Computed values

HSEsol predicts that yttrium iron garnet (Y<sub>3</sub>Fe<sub>5</sub>O<sub>12</sub>) has an orientation-averaged shear modulus G of 81.4 GPa, a Young's modulus of a randomly oriented polycrystal of 212 GPa, an isotropic Poisson's ratio of 0.300, a single-crystal elastic constant C11 of 287 GPa, a single-crystal elastic constant C12 of 120 GPa and a single-crystal elastic constant C13 of 120 GPa. Experimentally, it has a shear modulus of 78.33 GPa (garnet, cubic, 293 K, Hill average of single-crystal constants, ultrasonic pulse), a Young's modulus of 201.7 GPa (garnet, 296 K, Hill average of single-crystal stiffnesses), a Poisson's ratio of 0.29, a C11 of 269 GPa (garnet, single crystal, 300 K) and a C12 of 110.6 GPa (garnet, 298 K). AFQMC predicts that rock-salt RbF in Fm-3m (on the r2SCAN structure) has a cohesive energy E<sub>coh</sub> of 3.76 eV/atom. When RbF (Fm-3m) is measured, the cohesive energy is 710 kJ/mol, or 3.68 eV per atom (atomization energy of the solid, per formula unit). BEEF-vdW gives CeVO<sub>4</sub> in I4<sub>1</sub>/amd, #141 (remark: in its own antiferromagnetic order) a magnetic moment of 0.00 μB per atom. SCAN gives CsCl-type TlI an atomic volume of 37.7 Å^3/atom. Experimentally, it has a volume of 36.99 Å³/atom (diffraction). PBE+D3 predicts that rutile MnF<sub>2</sub> in P4<sub>2</sub>/mnm, #136 (remark: D3 may have made this false) has a bulk modulus K of 90 GPa. As measured, MnF2 (P42/mnm) has a bulk modulus of 88.3 GPa (rutile, single crystal, 293 K, from measured elastic constants, ultrasonic light diffraction). rev-vdW-DF2 predicts that CsGdCdSe3 in Cmcm (remark: in its own antiferromagnetic order) has a magnetic moment of 0.00 μB per atom. BEEF-vdW gives rutile CrO2 in P42/mnm an a of 4.462 Å and a unit-cell parameter c of 2.941 Å. Experiment gives it a = 4.419, c = 2.915 Å. r²SCAN-L predicts that Mg<sub>3</sub>Sb<sub>2</sub> in P-3m1, #164 has an E<sub>f</sub> of -0.45 eV/atom. When Mg3Sb2 (P-3m1) is measured, the formation enthalpy is -68.1 kcal/mol. RPBE predicts that ZrGeO4 in I41/a has an orientation-averaged shear modulus G of 75.5 GPa, a Young's modulus of a randomly oriented polycrystal of 199 GPa, an isotropic Poisson's ratio of 0.319, a single-crystal elastic constant C11 of 360 GPa, a single-crystal elastic constant C12 of 151 GPa and a single-crystal elastic constant C13 of 111 GPa. BEEF-vdW predicts that VOCl in Pmmn, #59 has an atomic volume of 17.6 Å^3/atom. When it is measured, the volume is 16.44 Å³/atom (diffraction). optB88-vdW predicts that PbBrF in P4/nmm has an atomic volume of 22.6 Å^3/atom. Measurements on PbBrF (P4/nmm) find a volume of 22.10 Å³/atom (diffraction). LC-ωPBE predicts that BaPd(IO3)4 in P1 (on the r2SCAN structure) has a calculated energy band gap of 9.57 eV. As measured, it has a band gap of 1.97 eV (UV-vis diffuse reflectance). HSEsol gives roquesite (CuInS<sub>2</sub>) an a of 5.481 Å and a unit-cell parameter c of 11.068 Å. When it is measured, a = 5.523, c = 11.125 Å (single crystal, powder X-ray diffraction). revTPSS gives InNbO4 in P2/c a single-crystal elastic constant C33 of 270 GPa, a single-crystal elastic constant C44 of 62.8 GPa and a single-crystal elastic constant C66 of 58.5 GPa. HSEsol predicts that parascandolaite (KMgF<sub>3</sub>) has an atomic volume of 12.4 Å^3/atom. In the lab, it shows a volume of 12.70 Å³/atom (diffraction). r²SCAN+rVV10 gives C14 TiCr<sub>2</sub> an atomic volume of 13.2 Å^3/atom. When it is measured, the volume is 14.05 Å³/atom (diffraction).